Simulation summary

At the DFT (PBEsol) level, W2Mo (P-3m1) (-0.75% biaxial strain in the (0001) plane) shows a DOS within ~0.2 eV of EF of 0.494 states/eV per atom, an average vF of 8.039 10⁵ m/s, a ΔE vs. the undeformed cell of 3.121 meV per atom and a ⟨σ∥⟩ (tension positive) of -4.086 GPa.
According to RPBE, a sheet of BiSbTe3 (remark: doubtful) has an electron affinity χ of 4.4 eV.
According to DFT-LDA, tetragonal ordered In0.5Al0.5Sb (#115) has a single-crystal elastic constant C33 of 72.29 GPa, a single-crystal elastic constant C44 of 33.09 GPa, a νH of 0.286, a calculated Vickers hardness (empirical relation) of 3.864 GPa, a polycrystalline longitudinal elastic wave velocity vl of 4.073 km/s and a S-wave velocity of the polycrystalline material of 2.231 km/s.
At the MACE-MPA-0 (machine-learned potential) level, orthorhombic CoPtCu2 (#65) shows a frequency of the lowest Γ-point optical mode (negative values denote imaginary frequencies) of 76.46 cm^-1.
According to rev-vdW-DF2, germanium-IV ((111) biaxial strain, ε = -2%) has a DOS within ~0.2 eV of EF of 0.210 states/eV per atom, a ΔE vs. the undeformed cell of 6.544 meV per atom and a ⟨σ∥⟩ (tension positive) of -2.382 GPa.
At the DFT (PBEsol) level, tetragonal ordered CdS0.5Se0.5 (#123) shows a K0 of 77 GPa.
At the rev-vdW-DF2 level, a nanosheet of CdPb3O4 (isotropic in-plane strain of +0.8%) shows a mean nearest-neighbor separation of 2.311 Å, a vertical distance between the top and bottom atoms of 6.436 Å, a distance from oxygen to the closest atom in its first coordination shell of 2.204 Å and a longest O bond length in the first coordination shell of 2.377 Å.
According to HSE06 hybrid DFT, HgBi2TiO6 (P4mm) has a calculated minimum direct energy gap of 3.318 eV.
At the vdW-DF level, hexagonal AlBN2 (#187) shows a ΔEf of -0.7 eV per atom.
According to rev-vdW-DF2, W2SSe3 (P3m1) (-3.6% biaxial strain in the (0001) plane) has an average electron effective mass of 0.40 mₑ.
At the HSE06 hybrid DFT level, ZrSnS4 (P2/m) shows a calculated VBM–CBM gap of 0.5 eV.
At the r2SCAN meta-GGA level, orthorhombic ordered In0.75Ga0.25P (#65) shows a cell volume per atom of 20 Å3/atom.
According to rSCAN, tetragonal LaNi2B2C (lanthanum nickel borocarbide) (#139) has a cell volume per atom of 12 Å3/atom.
According to LDA (VWN), a nanosheet of TiVO4 (isotropic in-plane strain of +0.8%) has a calculated VBM–CBM gap of 0.0 eV.
According to rev-vdW-DF2, trigonal SnSSe (#156) (cell parameters taken from ZrSSe) has an isotropic shear modulus μ (Hill approximation) of 22.83 GPa, a Hill-averaged Young's modulus of 58.41 GPa, a single-crystal elastic constant C11 of 132.9 GPa, a single-crystal elastic constant C12 of 40.31 GPa and a single-crystal elastic constant C13 of 21.22 GPa.
At the B3PW91 level, cubic AlB3P4 (#215) shows a calculated VBM–CBM gap of 2.3 eV.
According to DFT (PBEsol), hexagonal CaGa2 (#194) (+2% biaxial strain in (0001), no Poisson relaxation) has a calculated VBM–CBM gap of 0.0 eV.
At the GW (G0W0 from PBE) level, tetragonal BaTiO3 (P4mm) (+0.5% uniaxial strain along [100]) shows a calculated VBM–CBM gap of 3.3 eV. Experimentally, unstrained BaTiO3 (P4mm) has a band gap of 3.1 eV (powder, diffuse reflectance).
At the mBJ level, tetragonal RbCuO (#139) (remark: doubtful) shows a hole effective mass (harmonic mean over directions) of 1.831 mₑ.
At the DFT (PBEsol) level, monoclinic ordered Ge0.25Si0.75 (#8) (-3% biaxial strain in (001), no Poisson relaxation) (remark: doubtful) shows a ΔE vs. the undeformed cell of 28.15 meV per atom.
At the SevenNet-l3i5 (machine-learned potential) level, trigonal ordered Mg0.5Zn0.5Te (#156) shows a cell volume per atom of 32 Å3/atom.
At the Stillinger-Weber (force field) level, wurtzite gallium nitride (#186) (uniaxial [1-100] strain of +1%) shows a frequency of the lowest Γ-point optical mode (negative values denote imaginary frequencies) of 171.2 cm^-1.
According to PBE+D3(BJ), orthorhombic Zn6SeSTe4 (#21) has a ΔEf of -0.4 eV per atom.
According to DFT (PBE), orthorhombic ordered Sn0.75Si0.25O2 (#65) (uniaxial ε_[001] = +3%, ε⊥ = 0) has a mean nearest-neighbor separation of 1.949 Å, a distance from oxygen to the closest atom in its first coordination shell of 1.863 Å and a longest O bond length in the first coordination shell of 2.100 Å.